Simulation summary

wurtzite ZnS [P63mc], +2.25% shear strain between [1-100] and [0001] by PET-OMat-S+D3(BJ) (machine-learned potential) (remark: without LO-TO splitting) → maximum zone-center phonon frequency (no LO-TO splitting) 340 1/cm [experimental value: unstrained ZnS (F-43m): highest zone-centre phonon 277 cm⁻¹ (Raman scattering at room temperature)]
Li₅CuO₄ [C2/m, monoclinic] by evGW@r2SCAN → computed lowest direct bandgap 4.925 eV
Ca2AlBiO6 [I4/m] by TASK (remark: doubtful) → harmonic mean of the directional hole effective masses 1.861 m_0
Ag₃CuAu₂Sn₂ [Amm2, orthorhombic], cell parameters taken from Ag₃CuNi₂Sn₂ by HSEsol → electronic DOS in a window of about ±0.2 eV centered on the Fermi energy 0.204 states/eV per atom
antiperovskite Mg₃NBi, under an applied pressure of 10 GPa by HSE → computed lowest direct bandgap 1.624 eV
rock salt TiC, +1.5% [110] uniaxial strain by GGA-PBEsol → electronic DOS in a window of about ±0.2 eV centered on the Fermi energy 0.151 states/eV per atom, average Fermi velocity 5.516 10⁵ m/s, E_strained − E_unstrained 2.837 meV atom⁻¹, uniaxial stress (+ tensile, − compressive) 6.361 GPa
ordered Ga₂.₅Al₀.₅NP₂ [P3m1, trigonal] by r²SCAN → lowest zone-center optical phonon frequency (negative if imaginary) 53.30 1/cm
PdCu₄ [I4/m, tetragonal], ε = +2.25% along [001], all other strain components zero by MACE-MPA-0 (machine-learned potential) (remark: without LO-TO splitting) → maximum zone-center phonon frequency (no LO-TO splitting) 196 1/cm
PtIr₃ [Cmmm, orthorhombic] by r2SCAN+D3(BJ)-ATM+SOC → computed band gap 0.00 eV
Rb2AgAsF6 [Fm-3m] by r²SCAN (remark: without LO-TO splitting) → maximum zone-center phonon frequency (no LO-TO splitting) 473 1/cm
Cu₂Pt [Cmcm, orthorhombic] by r²SCAN → electronic DOS in a window of about ±0.2 eV centered on the Fermi energy 0.279 states/eV per atom, unscreened plasma energy averaged over polarisation directions 5.663 eV, product of resistivity and electron mean free path, averaged over directions 11.81 10⁻¹⁶ Ω m²
MgPdGa [I4mm, tetragonal] by HSE → electronic DOS in a window of about ±0.2 eV centered on the Fermi energy 0.243 states/eV per atom, average Fermi velocity 9.991 10⁵ m/s